Calculated properties

According to GGA-PBE, Cl6LaY [P-6] has a Voigt–Reuss–Hill shear modulus of 17.10 GPa, a modulus of elasticity (Hill average) of 44.04 GPa, a frequency of the highest optical mode at Γ in the computed cell of 253.0 cm-1, a ν_VRH of 0.288, a longitudinal wave velocity of the polycrystalline aggregate of 4.024 km/s and a speed of sound (shear waves, polycrystal) of 2.197 km/s. At the DFT-LDA level, a titanium sesquioxide(0001) slab [R-3c] (11.5 Å thin film) shows an average nearest-neighbor distance of 1.926 Å, a slab thickness d between the centres of the outermost atoms of 10.19 Å and a shortest interatomic distance of 1.808 Å. At the GGA-PBEsol level, indium [Fm-3m] shows a near-Fermi-level density of states (DOS, window half-width ≈ 0.4 eV) of 0.444 states/eV per atom. At the PBE0@PBE level, neutral aluminum on the gallium site in ordered Ga0.4Al0.6Sb [Imm2] (30 atoms per supercell) shows a calculated largest E_g near the Fermi energy of 2.123 eV and a calculated energy of the lowest unoccupied state relative to the highest occupied state of 2.123 eV. At the SCAN level, ordered Hf0.5Zr0.5N [P4/mmm] (biaxially strained by -0.8% in the (001) plane) shows a near-Fermi-level density of states (DOS, window half-width ≈ 0.4 eV) of 0.287 states/eV per atom. According to SevenNet-l3i5 (machine-learned potential), ordered MgSi0.5Ge0.5O3 [Cm] has a Debye temperature from elastic wave velocities of 639.9 K. At the GGA-PBEsol level, an AuCu(100) slab [Pmmn] (7.0 Å thin film) shows an average nearest-neighbor distance of 2.545 Å, a slab thickness d between the centres of the outermost atoms of 5.663 Å and a shortest interatomic distance of 2.483 Å. According to GGA-PBE, an AlGa2Sb3(010) slab [Imm2] (19.5 Å thin film) has a valence band maximum below the vacuum level of 4.43 eV. At the GGA-PBEsol level, an AlBN2(010) slab [Cm] (5.3 Å thin film) (remark: doubtful: it includes the strain energy of another functional's geometry) shows a surface formation energy of 2.05 J m-2. At the PW91 level, L12 Ag3Au [Pm-3m] shows a bulk modulus of 98 GPa. At the r²SCAN level, hafnium germanate [Cmmm] shows a calculated largest E_g near the Fermi energy of 2.099 eV and a calculated energy of the lowest unoccupied state relative to the highest occupied state of 2.099 eV. According to r2SCAN+D4, a neutral missing calcium atom in novgorodovaite (CaCH2O3Cl) (supercell size: 32 atoms, reference: pure elements) (remark: doubtful: it includes the strain energy of another functional's geometry) has an E_f of 8.72 eV. At the GGA-PBE level, a CNTaZr(11-20) slab [P3m1] (7.9 Å thin film) shows an E_vac − E_F of 3.69 eV. At the GGA-PBEsol level, the (100) surface of Si3C2Ge [I-4m2] (8.1 Å film) shows a near-Fermi-level density of states (DOS, window half-width ≈ 0.2 eV) of 0.190 states/eV per atom. At the PET-MAD-S 1.6 (machine-learned potential) level, a ClHNa2(11-20) slab [R-3m] (7.4 Å thin film) shows a surface formation energy of 0.37 J m-2. Experimentally, GaSe (P-6m2) has an ionisation energy of 5.4 eV (ultraviolet photoemission in ultrahigh vacuum). At the PBE+D3(BJ) level, a sheet of 2H epsilon-gallium(II) selenide (layer count 4) shows a valence band maximum below the vacuum level of 5.19 eV.